DFT results

rhombohedral aluminium trichloride (space group R-3, no. 148), under 3 GPa pressure by LDA => volume 19.0 Å^3/atom [expt.: AlCl3 (C2/m) at ambient pressure: volume 22.09 Å³/atom (diffraction)]